NbCuO3 (R-3) | LDA | atomic volume 10.9 A^3/atom; vs lab value: NbCuO3 (C2/m): volume = 13.54 Å³/atom (diffraction)
CN (Pnnm) | GGA-PBEsol | atomic volume 6.1 A^3/atom